Simulation summary

| Crystal | Symmetry | Method | Result | lab value |
|---|---|---|---|---|
| rock-salt HfN | Fm-3m | optB86b-vdW | C33 628.6 GPa; C44 117.0 GPa; polycrystalline Poisson's ratio ν (Hill average) 0.257; longitudinal sound speed in the polycrystalline material 6.013 km/s; transverse acoustic velocity v$_T$ in polycrystalline form 3.439 km/s; Θ$_D$ (elastic) 503.8 K | C44 = 150 GPa (295 K, neutron scattering), Poisson's ratio = 0.25 (cubic), Debye temperature = 421 K (calorimetric) |
| Ba2SrO3 | P-3m1 | GGA-PBE | C33 129.4 GPa; C44 43.08 GPa | - |